DFT results

formula, symmetry, experiment, functional, result
Rb2UO4, Cmmm, -, HSE06, calculated smallest direct gap 4.024 eV
Ba2Sr4N3H3, C2/m, -, vdW-DF2, electron effective mass 0.57 m_e
hafnium silicide (HfSi), P63/mmc, HfSi (Pnma): volume = 16.97 Å³/atom (diffraction), LDA, volume 23 Å³/atom
NaBiS2, R-3m, -, PBEsol, density 5.243 g/cm³; mean distance to the nearest neighbour 2.841 Å; lattice constant a 4.013 Å; lattice constant c 20.17 Å; mean distance from the Na site to its 6 nearest neighbours 2.907 Å